Simulation summary

With r²SCAN+rVV10, we obtain for Li3CuCd6 in P21/m, monoclinic a magnetic moment per atom of 0.0 μ_B/atom.
Calculations on Th2CBi2 in R-3m, rhombohedral with r²SCAN+rVV10 yield a magnetic moment per atom of 0.0 μ_B/atom.
Calculations on Al4Si33C36 in P3m1, trigonal with r2SCAN yield a G of 187 GPa and an elastic modulus of 437 GPa.
With r2SCAN, we obtain for Ca2Sn5Te8 in P4/mmm a mean atomic volume of 33 Å^3/atom.
With r2SCAN, we obtain for CaTb2S4 in I-42d, tetragonal (remark: 4f levels left out) a calculated E_gap of 2.5 eV.
With r2SCAN, we obtain for ScNi3Cu2(001) in Cmmm, orthorhombic (spin polarization neglected) a surface energy of 2.0 J m-2.
Calculations on GdSc22CrTe12S24 in Pmm2, orthorhombic with r²SCAN+rVV10 yield a formation enthalpy of -1.9 eV/atom.
Calculations on Ti6Ta2C7 in Fm-3m, cubic with r2SCAN yield a crystallographic density Dx of 7.32 g/cc, a decomposition energy (negative if stable) of 8 meV per atom, a cohesive energy (E_coh) of 7.43 eV/atom and a density of states at the Fermi energy of 0.38 per eV per atom.
With band alignment in G0W0 (on r²SCAN's bands), we obtain for Ge4Se7F2(010) in C2221, orthorhombic an ionisation potential of the most stable crystal face from one-shot GW of 8.31 eV and a depth of the G0W0 quasiparticle conduction band edge below the vacuum level of 5.29 eV.
Calculations on Pm8Al3N6 in P21/m, monoclinic with r2SCAN yield a formation enthalpy of -1.3 eV/atom.
With r2SCAN, we obtain for the (210) facet of K3NbO3(O2) in Pnma, orthorhombic a surface energy of 0.4 J m-2.
Calculations on Tl2ZrO3 in Cmcm, orthorhombic with HSEsol yield a calculated minimum vertical gap between the valence and conduction bands of 3.25 eV, a calculated electronic band gap Eg with SOC included of 2.63 eV, a crystallographic density Dx of 8.29 g/cc and a decomposition energy (negative if stable) of 169 meV per atom.
With r²SCAN with spin-orbit coupling, we obtain for As4Se3S3 in Cm (temperature: 300, doping: 20) a conductivity effective mass at an electron concentration of 10²⁰ cm⁻³ and 300 K of 0.31 m0, a power factor S²σ at optimal electron doping at 300 K for a relaxation time of 10 fs of 9.0 μW/(cm K²), a maximum n-type power factor along the best axis at 300 K (τ = 10 fs) of 20.8 μW/(cm K²), a hole conductivity effective mass m*c (p = 10²⁰ cm⁻³, T = 300 K) of 0.78 m0, a maximum p-type power factor at 300 K (τ = 10 fs) of 16.0 μW/(cm K²) and a maximum p-type power factor along the best axis at 300 K (τ = 10 fs) of 25.3 μW/(cm K²).
With r²SCAN+U, we obtain for MgNiP2O7 in C2, monoclinic a calculated minimum vertical gap between the valence and conduction bands of 4.47 eV.
Calculations on Ni3Pd2Ag in P-1 with r2SCAN yield a G of 36 GPa and an elastic modulus of 100 GPa.
Calculations on HfNiPd2 in P63/mmc, hexagonal with r2SCAN yield a magnetic moment per atom of 0.0 μ_B/atom.
Calculations on Zr3GeO8 in I-42m, tetragonal with r2SCAN yield a high-frequency dielectric constant ε∞ (r2SCAN) of 4.78.
Calculations on the (111) surface of Sr4ON2 in P2/m with r2SCAN yield a work function φ of 2.3 eV.
Calculations on TiTaS4 in Cc, monoclinic with r2SCAN yield a crystallographic density Dx of 4.72 g/cc, a decomposition energy (negative if stable) of 41 meV per atom, a cohesive energy (E_coh) of 5.36 eV/atom and a density of states at the Fermi energy of 0.42 per eV per atom.
With r²SCANh, we obtain for CuZn10GaS12 in P3 a formation enthalpy of -1.0 eV/atom.
With r2SCAN, we obtain for Pt6Si5 in P21/m, monoclinic a crystallographic density Dx of 12.94 g/cc, a decomposition energy (negative if stable) of -2 meV per atom, a cohesive energy (E_coh) of 5.93 eV/atom and a density of states at the Fermi energy of 0.12 per eV per atom. Experiment gives Pt6Si5 (P21/m) a density of 13.373 g/cm³ (X-ray).
Calculations on 2H-copper scandium oxide with HSE06 yield a calculated minimum vertical gap between the valence and conduction bands of 3.75 eV. When CuScO2 (3-layer polytype, R-3m) is measured, the optical gap is 3.88 eV (powder, UV-vis absorption spectra).
With r²SCAN+rVV10, we obtain for TlInP2 in I-42d, tetragonal a formation enthalpy of -0.1 eV/atom.
Calculations on the (100) surface of Mg4ON2 in Fd-3m with r²SCAN+rVV10 yield a valence band maximum below the vacuum level of 4.0 eV.
With HSE06, we obtain for CsSe4S5 in P-1 a calculated minimum vertical gap between the valence and conduction bands of 2.04 eV.
Calculations on Li13W15N28 in C2/m, monoclinic with r2SCAN yield a mean atomic volume of 10 Å^3/atom.
With r²SCAN+rVV10, we obtain for Mg2IrGa(0001) in P63/mmc, hexagonal a surface energy of 1.1 J m-2.
Calculations on Rh2HfGa in I4/mmm with r2SCAN yield a bulk modulus B of 206 GPa.
Calculations on ordered Ba0.5Ca0.5WO4 in C2/m, monoclinic with r²SCAN+U ΔSCF, scaled to measurement yield an estimated position of the lowest-energy 4f–5d absorption of trivalent cerium of 3.57 eV.
With r2SCAN, we obtain for Dion–Jacobson CsBa2Nb3O10 a bulk modulus B of 95 GPa.
Calculations on Ge3Ir2Te3 in R-3, rhombohedral with r2SCAN yield a calculated E_gap of 0.9 eV.
With r²SCANh, we obtain for CdGa15As15Po in Cm, monoclinic a calculated E_gap of 1.0 eV.